Within HSE06, rhombohedral ordered MgSe₀.₅Te₀.₅ [R3̄m] (uniaxially strained by +1% along [11̄00], zero transverse strain) is found to have a theoretical minimum direct band gap of 2.041 eV, a strain energy of 0.735 meV/atom and a stress along the uniaxial loading direction (positive for tension) of 1.054 GPa. Within PBEsol, SrMg2P2O8 [R-3] (on the lattice of BaMg2P2O8) is found to have a theoretical minimum direct band gap of 5.123 eV. Within HSE06, 2H-Si₀.₅Ge₀.₅ (-2.4% isotropic strain within the (0001) plane) is found to have a theoretical minimum direct band gap of 1.607 eV. Within HSE06, K2SrTa2O7 [I4/mmm] is found to have a theoretical minimum direct band gap of 4.034 eV. Within HSE06, scheelite LaNbO₄ (+1.6% equibiaxial strain in (001), other strain components zero) is found to have a theoretical minimum direct band gap of 5.864 eV, a strain energy of 6.711 meV/atom and a mean biaxial stress (tension positive) of 4.566 GPa. Measurements on LaNbO4 (C2/c) find an optical gap of 4.35 eV (from a fit that allows for excitons, at an unstated temperature, by diffuse reflectance, on a powder). LiCd2AlSe4 [I-4] (at 2 GPa) was studied in evGW0@r2SCAN, where its theoretical minimum direct band gap equals 3.279 eV. Within DD-PBE0, SnPt2S4Se2 [P3m1] is found to have a theoretical minimum direct band gap of 1.386 eV. Within OFR2, rhombohedral B₂PSb [R3m] (at 12 GPa) is found to have a theoretical minimum direct band gap of 1.780 eV. Within RS-DDH, beta-cristobalite SiO₂ [I4̄2d] (+2% strain applied along the [100] axis) is found to have a theoretical minimum direct band gap of 10.12 eV. When unstrained SiO2 (P42/mnm) is measured, the optical gap is 8.75 eV (single crystal, 290 K, optical absorption threshold). hexagonal InGaSSe [P6₃mc] was studied in HSE06+D3(BJ), where its theoretical minimum direct band gap equals 1.489 eV. AgIn3Sb2Te2 [P-4m2] (+1% biaxial strain in the (001) plane) was studied in HSE06, where its theoretical minimum direct band gap equals 0.406 eV. Within M05-2X, monoclinic Tl₂HSeBr [P2₁/m] (+2.4% equibiaxial strain in (001), other strain components zero) is found to have a theoretical minimum direct band gap of 4.527 eV. tetragonal CsPb₂F₅ [I4/mmm] (-1.6% strain applied along the [100] axis) was studied in LDA (VWN), where its theoretical minimum direct band gap equals 3.544 eV. orthorhombic Na₂LiTlI₄ [Cmmm] (+0.5% isotropic strain within the (010) plane) was studied in r²SCAN, where its theoretical minimum direct band gap equals 3.745 eV. rhombohedral Mg₂AlBiO₆ [R3] was studied in WC, where its theoretical minimum direct band gap equals 1.901 eV. tetragonal CuIn₂AsTe₂ [I4̄m2] was studied in M08-SO, where its theoretical minimum direct band gap equals 1.762 eV. orthorhombic GaAl₂As₃ [C222₁] was studied in DD-r2SCANH+SOC, where its theoretical minimum direct band gap equals 2.182 eV. rhombohedral Be₂Zn₃Se₄Te [R3m] (-1% isotropic strain within the (112̄0) plane) was studied in PBEsol, where its theoretical minimum direct band gap equals 1.550 eV. Within r2SCAN0, trigonal HgTe [P3₂21] (strained +2.4% in shear between [112̄0] and [0001]) is found to have a theoretical minimum direct band gap of 2.200 eV. Experimentally, unstrained HgTe (F-43m) has a band gap of 0 eV (a semimetal, at an unstated temperature). trigonal GaAl₂P₂As [P3m1] (at 1.5 GPa) was studied in HSE06, where its theoretical minimum direct band gap equals 2.626 eV. Hf3S4Se2 [P3m1] was studied in r2SCAN+D3(BJ), where its theoretical minimum direct band gap equals 1.699 eV. wurtzite BAs [P6₃mc] (+0.5% isotropic strain within the (101̄0) plane) was studied in PBEsol, where its theoretical minimum direct band gap equals 2.094 eV. As measured, unstrained BAs (zinc blende, F-43m) has a smallest direct gap of 4.12 eV (300 K, spectroscopic ellipsometry). trigonal HfSn₂O₆ [P3̄1m] was studied in r²SCAN, where its theoretical minimum direct band gap equals 3.695 eV. Within DD-RSH-CAM, La2O2Se [I4/mmm] (-0.5% biaxial strain in the (001) plane) is found to have a theoretical minimum direct band gap of 3.963 eV.